DFT results

1. Be₃MgO₄ [I4̄2m, #121]: r2SCAN+rVV10 lowest optical phonon frequency at Γ (imaginary shown as negative) 352.3 cm⁻¹
2. GaAl7P8 [Pm]: r²SCAN lowest optical phonon frequency at Γ (imaginary shown as negative) 100.0 cm⁻¹, direction-averaged optical dielectric constant 7.612, n_avg (long-wavelength limit, mean over directions) 2.759
3. Sr2Ca2Bi2O [Imm2]: GGA-PBE lowest optical phonon frequency at Γ (imaginary shown as negative) 48.17 cm⁻¹
4. Ca₂PbSnF₈ [P4mm, #99]: SevenNet-l3i5+D3(BJ) (machine-learned potential) lowest optical phonon frequency at Γ (imaginary shown as negative) -96.79 cm⁻¹
5. Cd₂PbSe₃ [I4̄m2, #119]: GGA-PBEsol lowest optical phonon frequency at Γ (imaginary shown as negative) 21.21 cm⁻¹
6. CdSbS₂Br [C2/m, #12], -1.5% uniaxial strain parallel to [100]: r²SCAN lowest optical phonon frequency at Γ (imaginary shown as negative) 26.85 cm⁻¹, direction-averaged optical dielectric constant 7.326, n_avg (long-wavelength limit, mean over directions) 2.707
7. La₄NiOS₆ [P6₃mc, #186]: GGA-PBE lowest optical phonon frequency at Γ (imaginary shown as negative) 12.86 cm⁻¹
8. Sn₃S₂Se [P3̄m1, #164]: GGA-PBE lowest optical phonon frequency at Γ (imaginary shown as negative) -43.63 cm⁻¹
9. elemental silicon-XII, +1% biaxial strain parallel to (0001), zero out-of-plane strain: spline MEAM (force field) (remark: doubtful: this method may have relaxed the cell to another structure than the given one) lowest optical phonon frequency at Γ (imaginary shown as negative) -72.36 cm⁻¹
10. W2GeSi3 [Cmmm], -3% uniaxial strain along [100], other dimensions held: SevenNet-0 (machine-learned potential) lowest optical phonon frequency at Γ (imaginary shown as negative) 74.81 cm⁻¹
11. CsRbCl₂ [P3̄m1, #164]: GGA-PBEsol lowest optical phonon frequency at Γ (imaginary shown as negative) 47.58 cm⁻¹, direction-averaged optical dielectric constant 2.470
12. 2H-stannic sulfide, (0001) in-plane biaxial strain of +2%: PET-OMAD-S+D3(BJ) (machine-learned potential) lowest optical phonon frequency at Γ (imaginary shown as negative) 204.1 cm⁻¹
13. Ti₃TlC [Pm3̄m, #221]: MACE-MPA-0 (machine-learned potential) lowest optical phonon frequency at Γ (imaginary shown as negative) 92.80 cm⁻¹
14. GeSi₃ [Imm2, #44], +1.5% biaxial strain parallel to (010), zero out-of-plane strain: Tersoff (force field) lowest optical phonon frequency at Γ (imaginary shown as negative) 130.7 cm⁻¹
15. Ge₃Si [C2/m, #12], +1.6% biaxial strain parallel to (100), zero out-of-plane strain: PET-OMAD-S (machine-learned potential) lowest optical phonon frequency at Γ (imaginary shown as negative) 85.11 cm⁻¹
16. Li2AgSb [Cmcm], +1.6% biaxial strain in the (001) plane: PET-MAD-S 1.6 (machine-learned potential) lowest optical phonon frequency at Γ (imaginary shown as negative) 41.26 cm⁻¹
17. YSc2Al2N5 [R3m]: MACE-MPA-0 (machine-learned potential) lowest optical phonon frequency at Γ (imaginary shown as negative) 106.3 cm⁻¹
18. TaSiC₂ [P4̄m2, #115]: GGA-PBE lowest optical phonon frequency at Γ (imaginary shown as negative) 193.3 cm⁻¹
19. Hf₃V₂N₅ [Immm, #71]: MACE-MPA-0 (machine-learned potential) lowest optical phonon frequency at Γ (imaginary shown as negative) 83.79 cm⁻¹
20. TaNb₂C₃ [Amm2, #38]: PET-OMat-S (machine-learned potential) lowest optical phonon frequency at Γ (imaginary shown as negative) 72.21 cm⁻¹
21. LiMg₇ [P6̄m2, #187], +1% biaxial strain parallel to (0001), zero out-of-plane strain: MEAM (force field) lowest optical phonon frequency at Γ (imaginary shown as negative) 105.8 cm⁻¹
22. TlO₄Cl [F4̄3m, #216], (110) in-plane biaxial strain of +0.75%: GGA-PBE lowest optical phonon frequency at Γ (imaginary shown as negative) -67.51 cm⁻¹, direction-averaged optical dielectric constant 2.499, n_avg (long-wavelength limit, mean over directions) 1.581 [experiment: unstrained TlO4Cl (Pnma): refractive index 1.6427 (at 589 nm, least principal value)]
23. In₃CuS₃Te₂ [P6̄2m, #189]: GGA-PBE lowest optical phonon frequency at Γ (imaginary shown as negative) -63.89 cm⁻¹
24. 4H-zinc(II) sulfide: GGA-PBE lowest optical phonon frequency at Γ (imaginary shown as negative) 55.71 cm⁻¹, direction-averaged optical dielectric constant 5.959, n_avg (long-wavelength limit, mean over directions) 2.441, ne − no 0.011 [experiment: ZnS (F-43m): refractive index 2.37 (at 589 nm); ZnS (phase not stated): electronic permittivity 5.07 (300 K); ZnS (wurtzite, P63mc): size of the birefringence 0.004 (single crystal, at 1400 nm)]
25. chalcopyrite zinc germanium diarsenide, -2% uniaxial strain parallel to [001]: GGA-PBE lowest optical phonon frequency at Γ (imaginary shown as negative) 65.35 cm⁻¹
26. Y₂ScAlN₄ [P2/m, #10]: GGA-PBEsol lowest optical phonon frequency at Γ (imaginary shown as negative) 49.13 cm⁻¹
27. wurtzite MgO [P63mc]: r2SCAN+D4 lowest optical phonon frequency at Γ (imaginary shown as negative) 198.9 cm⁻¹, direction-averaged optical dielectric constant 2.817, n_avg (long-wavelength limit, mean over directions) 1.678, ne − no 0.026 [experiment: MgO (Fm-3m): refractive index 1.7 (at 2200 nm, 298 K); MgO (cubic, Fm-3m): electronic permittivity 2.964]
28. MgZnSn₂O₆ [Cm, #8]: rigid-ion Morse (force field) lowest optical phonon frequency at Γ (imaginary shown as negative) 110.3 cm⁻¹
29. CsSnClI₂ [Pmmm, #47]: GGA-PBE lowest optical phonon frequency at Γ (imaginary shown as negative) -79.26 cm⁻¹
30. Sn2GeSi [P21/m]: r²SCAN lowest optical phonon frequency at Γ (imaginary shown as negative) 47.64 cm⁻¹
31. CdZnTe₂ [P4̄m2, #115]: MACE-MPA-0+D3(BJ) (machine-learned potential) lowest optical phonon frequency at Γ (imaginary shown as negative) 34.78 cm⁻¹
32. Ga5Sb4As [R3m]: PET-OMat-S (machine-learned potential) lowest optical phonon frequency at Γ (imaginary shown as negative) 33.20 cm⁻¹